Within strained cells' stresses (r2SCAN+rVV10), ordered GaSb0.75As0.25 [P-43m] is found to have a longitudinal modulus M passed to AMSET of 109 GPa.
Within r2SCAN, at 300 K with vibrations, coesite (SiO2) [C2/c] is found to have a r2SCAN volume at 300 K including vibrational effects of 11.54 Å3/atom. Measurements on it find a volume of 11.38 Å³/atom (diffraction).
lead sesquioxide (Pb2O3) [P21/c] was studied in a fit to the RPA's screening (on r2SCAN's bands), where its inverse screening length equals 1.30 Å⁻¹.
Within DFT (r2SCAN), Hf2FeAl3 [R-3m] (wavelength: 633, thickness: 10) is found to have a lowest of the three principal plasma energies of 3.55 eV, an Ep,mid/Ep,max of the three principal plasma energies of 0.78, a reflectance at 633 nm of 51 %, a −ε′/ε″ (633 nm) of 0.00, a color coordinate L* of 76 and a colour coordinate a* of 0.00.
Within r2SCAN, harmonic, LuRhO3 [Pnma] is found to have a lowest zone-centre optical mode frequency calculated with r2SCAN (negative if imaginary) of 12 cm-1, a largest vibrational wavenumber at the Brillouin-zone centre (r2SCAN, LO shift omitted) of 617 cm-1, a lowest r2SCAN phonon frequency at zone-boundary points q = G/2 (negative if imaginary) of 33 cm-1, a r2SCAN imaginary soft-mode frequency (most negative value, 0 if none) of 0 cm-1, a highest lattice vibrational frequency from the r2SCAN meta-GGA of 670 cm-1 and a r²SCAN mean phonon frequency of 347 cm-1.
Zr6PtSb2 [P-62m] was studied in DFT (PBEsol), where its ρ(300 K) equals 44 μΩ·cm.
Within r2SCAN+DMFT at 600 K with a fixed double counting, Fe2Ga [Pnma] is found to have a change in resistivity ρ on lowering the assumed scattering rate from Γ to Γ/10 of 4 %, a DMFT-calculated S²/ρ in the PM phase at 600 K of 0.1 μW/(cm K²) and a κe (DMFT, 600 K) of 10.9 W/mK.
In2SnTe [I-42d] was studied in Boltzmann equation in r2SCAN, where its relative coherence contribution to the lattice thermal conductivity at 300 K (BTE, r2SCAN) equals 2.15 % and its ⟨Γ/ω⟩ (phonon BTE, r2SCAN, 300 K) equals 1.88 %.
Within DFT (r2SCAN), Al5As3S3 [Pmm2] is found to have a formation energy of -0.9 eV per atom.
ZnGe(PO4)2 [C2/m] was studied in r2SCAN+rVV10, where its volume equals 10 Å3/atom.
vanadium monoxide (VO) [Pmmn] was studied in Boltzmann equation in the hybrid HSE06 (remark: without scattering by spins), where its lattice thermal conductivity anisotropy ratio κ_max/κ_min at 300 K (BTE, HSE06) equals 1.37, its HSE06-BTE phonon thermal conductivity at 300 K, minimised over all directions equals 49.38 W/mK and its orientationally averaged κph at T = 300 K from the BTE with HSE06 force constants equals 58.33 W/mK.
Within DFT (r2SCAN), AlSnO3 [P-31m] is found to have a mass per unit volume of 4.66 g cm⁻³, a formation energy with respect to competing phases of 122 meV atom⁻¹ and an E_coh per atom of 5.45 eV per atom.
Ba3CeS7 [Imm2] was studied in r2SCAN+rVV10, where its net magnetic moment μ equals 0.0 μB/atom.
zinc-blende magnesium sulfide was studied in DFT (r2SCAN), where its max. principal κL (300 K, BTE, r2SCAN) equals 43.27 W/mK.
YAlTe3 [Ama2] was studied in r2SCAN+rVV10, without spin-orbit coupling, over all directions, where its me* equals 0.50 m₀.
Cd2GeSiAs4 [I-4] was studied in r2SCAN+rVV10, where its volume equals 24 Å3/atom.
Within DFT (r2SCAN), IrAs3O9 [C2/c] is found to have a R(58.4 nm) from TDDFT of 7.8 %, a R(30.4 nm) from TDDFT of 0.68 %, a TD-DFT optical penetration depth δp at λ = 58.4 nm of 8.8 nm and a TD-DFT optical penetration depth δp at λ = 30.4 nm of 20.0 nm.
Within hybrid DFT (HSE06), BaY2NiO5 [Immm] is found to have a calculated min. direct gap of 3.85 eV. In the lab, BaY2NiO5 (Immm) shows a band gap of 2.3 eV (photoemission and inverse photoemission).
Zn2GeSiAs4 [I-4] was studied in hybrid DFT (HSE06), where its lattice thermal conductivity along the most conductive direction at 300 K from the Boltzmann transport equation with HSE06 equals 19.33 W/mK.
chalcopyrite magnesium silicon arsenide was studied in Boltzmann equation in r2SCAN+rVV10, where its relative coherence contribution to the lattice thermal conductivity at 300 K (BTE, r2SCAN) equals 0.66 %, its max/min LTC anisotropy at 300 K (DFT-r2SCAN + BTE) equals 1.01, its 300 K lattice thermal conductivity (LTC) in the lowest-κ direction from r2SCAN Boltzmann transport calculations equals 19.60 W/mK, its ⟨Γ/ω⟩ (phonon BTE, r2SCAN, 300 K) equals 0.55 %, its orientation-averaged phonon thermal conductivity at 300 K from r²SCAN Boltzmann transport calculations equals 19.69 W/mK and its orientationally averaged lattice contribution to the thermal conductivity for a crystallite size of 20 nm at 300 K (vdW-corrected r2SCAN) equals 3.8 W/mK.
manganese(II,III) oxide (Mn3O4) [I41/amd] was studied in r2SCAN+U, where its formation energy equals -2.1 eV per atom. As measured, it has a formation enthalpy of -1387 kJ/mol, or -2.054 eV/atom (298 K).
Within DFT (r2SCAN), Ag2MnSiSe4 [Pmn21] is found to have a volume of 25 Å3/atom.
Within r2SCAN+rVV10, InSb2Te [P4/mmm] is found to have a bulk modulus K of 57 GPa.
Within phonons alone in r2SCAN, at 300 K, BaAg [Pnma] is found to have an electron λ_mfp (300 K, r2SCAN, any SOC correction applied) of 6.0 nm and a r2SCAN electron-phonon resistivity at 300 K, SOC-corrected where applicable of 51.80 μΩ·cm.
PbBi2Nb2O9 [Cmc21] (gap: HSE06, wavelength: 248, thickness: 500) was studied in r2SCAN with independent particles and HSE06's gap, at long wavelengths, where its static refractive index in the independent-particle approximation equals 2.31 and its long-wavelength birefringence in the independent-particle approximation equals 0.032.
Within DFT (r2SCAN), a (131)-oriented Mo2B3 surface [Cmcm] is found to have an electron work function of 4.8 eV.
Within r2SCAN+rVV10, a (110)-oriented Ag2CdSiTe2Se2 surface [C2] is found to have a surface energy σ of 0.4 J/m2.
K2TiF6 [P-3m1] was studied in r2SCAN+U+rVV10, where its formation energy equals -3.5 eV per atom.
Within DFT (r2SCAN), HfTe [P4/nmm] is found to have a formation energy of -0.8 eV per atom.
scandium monogermanide (ScGe) [Cmcm] was studied in DFT (r2SCAN), where its ρel-ph (T = 300 K, lowest-resistivity direction) equals 10.93 μΩ·cm.
Within DFT (r2SCAN), Ti3GeN2 [P63/mmc] is found to have a formation energy of -1.5 eV per atom.
Within DFT (r2SCAN), Ti2In [P-3m1] is found to have a largest atom-resolved magnetic moment of 1.36 Bohr magnetons, a saturation magnetisation μ_0M_s of 0.17 T, an absolute DOS spin polarization at EF of 12 % and an energy of the lowest non-ferromagnetic order relative to the ferromagnetic state of -108 meV per magnetic atom.